formula	symmetry	system	theory	remark	result	measured
Al3Tl2P3S3	Pm	-	optB88-vdW	-	conduction-band effective mass 0.20 mₑ	-
K2LiIrCl6	I4/m	-	HSE06	-	atomic volume 23.8 Å^3/atom	-
ordered SnS0.75Se0.25	C2/m	-	HSE06	-	E_form -0.35 eV per atom	-
In3P2As	Pmm2	-	AM05	doubtful: it includes the strain energy of another functional's geometry	E_form -0.21 eV per atom	-
ZrNb2C2	R-3m	-	r²SCAN	-	computed VBM–CBM gap 0.00 eV	-
W4Nb2C3Si3	P3m1	-	PET-MAD-S 1.6 (machine-learned potential)	-	E_form -0.19 eV per atom	-
ordered PbSe0.5Te0.5	Pmm2	+2.4% [010] uniaxial strain, lateral dimensions fixed	PBEsol	-	E_strain 6.310 meV/atom; σ (uniaxial, tension positive) 2.566 GPa	-
Cu2CrS4	P-42m	-2% (001) biaxial strain	rVV10	-	atomic volume 19.9 Å^3/atom	-
BaSrCuGa	R3m	-	HSEsol	-	atomic volume 35.7 Å^3/atom	-
La2B3C	Imm2	-	RPA@r2SCAN	-	E_form -0.18 eV per atom	-
LaRu2Cu2C	P4/mmm	-	PBEsol	-	elastic stiffness c33 219.2 GPa; elastic stiffness c44 46.99 GPa; Voigt-Reuss-Hill Poisson ratio ν_VRH 0.329; longitudinal acoustic velocity (polycrystalline average) 5.456 km s⁻¹; transverse acoustic velocity v_T in polycrystalline form 2.756 km s⁻¹; Θ_D (elastic) 373.7 K	-
CsLiHgSe2	I-4m2	-	r²SCAN	-	atomic volume 28.8 Å^3/atom	-
Ba3TiSe5	I4/mcm	on the lattice of Ba3SiSe5	r²SCAN	-	lowest zone-center optical phonon frequency (negative if imaginary) 43.37 cm-1	-
Sc2Au2CuAg	I4/mmm	-	HSE06	-	E_form -0.59 eV per atom	-
Ta3Mn	Cmmm	using the W3Mn cell parameters	HSE06	without LO-TO splitting	highest phonon wavenumber at q = 0 (without LO–TO splitting) 260 cm-1	-
Zn2SSe	P3m1	at 4 GPa	PET-MAD-S 1.6+D3(BJ) (machine-learned potential)	-	atomic volume 19.8 Å^3/atom	-
BeZn7S5Se3	P3m1	-	PBEsol	-	E_form -0.78 eV per atom	-
GdNiAs	P6_3/mmc	-	PBEsol	-	bulk modulus K 115 GPa	-
Pb3O4	Pbam	+4.5% uniaxial strain along [010], other dimensions held	PBEsol	-	lowest zone-center optical phonon frequency (negative if imaginary) 28.09 cm-1; one-third of the trace of the high-frequency dielectric tensor 6.672; direction-averaged n(0) 2.583	unstrained Pb3O4 (P42/mbc): refractive index = 2.42 (at 671 nm, mineralogical index in lithium light)
epsilon-Ti2N	P42/mnm	-3% biaxial strain in the (110) plane	PBEsol	-	unit cell dimension a 4.869 angstrom; c lattice constant 2.913 angstrom; density 5.284 g/cm^3; average nearest-neighbor distance 2.013 angstrom; shortest center-to-vertex distance in the Ti coordination polyhedron 1.995 angstrom; longest Ti bond length in the first coordination shell 2.080 angstrom	unstrained Ti2N (P42/mnm): density = 4.91 g/cm³ (X-ray density); unstrained Ti2N (ε, tetragonal, P42/mnm): a = 4.94, c = 3.03 Å
InAu2Sb	R-3m	under uniaxial strain of +2.4% in the [1-100] direction	r²SCAN	-	unit cell dimension a 4.187 angstrom; c lattice constant 19.09 angstrom; density 11.46 g/cm^3; average nearest-neighbor distance 2.840 angstrom; shortest center-to-vertex distance in the Sb coordination polyhedron 2.850 angstrom; longest Sb bond length in the first coordination shell 2.854 angstrom	-
PtIn6	P4/mmm	-	PBEsol	without LO-TO splitting	highest phonon wavenumber at q = 0 (without LO–TO splitting) 148 cm-1	-
NaGeP	P3m1	-	PBEsol	-	E_form -0.28 eV per atom	-
CaCuO2	P4/mmm	+1.6% (110) biaxial strain	MS-PBEl	-	computed VBM–CBM gap 0.00 eV	unstrained CaCuO2 (P4/mmm): band gap = 1.5 eV